DFT results

Compound; Symmetry; System; experiment; Functional; Remark; Result
AlInCdO₄; R3m, no. 160; -0.5% uniaxial deformation along [0001]; -; MACE-MPA-0 (machine-learned potential); without LO-TO splitting; highest Γ-point phonon frequency 643 1/cm
kappa-Al₂O₃; -; biaxially strained by +2% in the (001) plane; "Al2O3 (Pna21): a = 4.834, b = 8.31, c = 8.935 Å (diffraction, on the paper's own axes); unstrained Al2O3 (κ, Pna21): density = 3.72 g/cm³"; r2SCAN; -; "cell parameter a 4.933 Å; b lattice parameter 8.478 Å; c lattice constant 8.817 Å; crystallographic density Dx 3.673 g/cm³; mean nearest-neighbour (NN) spacing 1.810 Å; shortest bond length from O to its first coordination sphere 1.756 Å"
Rb2AuVF8; Immm; -; -; PBE+U; -; largest on-site spin moment 1.870 Bohr magnetons
InAlSb2; P-4m2; +0.5% uniaxial strain along [100]; -; PBE0; -; calculated Eg^dir 1.912 eV
PbGe₂C; P3m1, no. 156; -; -; optB88-vdW; -; calculated band gap 0.00 eV
TaCu₃Se₂S₂; Cmm2, no. 35; biaxially strained by +2% in the (001) plane; -; PBE0; -; calculated band gap 3.35 eV
anatase TiO2; I41/amd; +3% biaxial strain in the (001) plane; unstrained TiO2 (anatase, I41/amd): electronic permittivity = 6.25 (single crystal, from square of refractive index), refractive index = 2.554 (at 589 nm), size of the birefringence = 0.073 (at 589 nm, uniaxial negative); PBE; -; "lowest zone-center optical phonon frequency (negative if imaginary) -67.86 1/cm; mean high-frequency relative permittivity 6.743; orientationally averaged refractive index in the long-wavelength limit 2.597; refractive index difference ne − no -0.066"
gray tin (Sn); -; biaxially strained by +1.5% in the (001) plane; -; PET-OMat-S (machine-learned potential); -; "energy difference ΔE with respect to the unstrained lattice 1.909 meV atom⁻¹; average in-plane normal stress (+ tensile, − compressive) 0.577 GPa"
GaAgRe₂; P4/mmm, no. 123; pressure: 2 GPa; -; BLYP; -; "density of states N(E) averaged over approximately EF ± 0.2 eV 0.877 states/eV per atom; average vF 4.408 10⁵ m/s"
Mn₂PSbS₆; -; 2D sheet; -; MACE-MPA-0 (machine-learned potential); -; E_f -0.38 eV atom⁻¹
Zr₂AlLiO₆; P4/mmm, no. 123; -; -; PBE; doubtful; density of states N(E) averaged over approximately EF ± 0.2 eV 0.111 states/eV per atom
In2GaSb3; I-4m2; -; -; PBE; -; average volume per atom 34.3 A^3/atom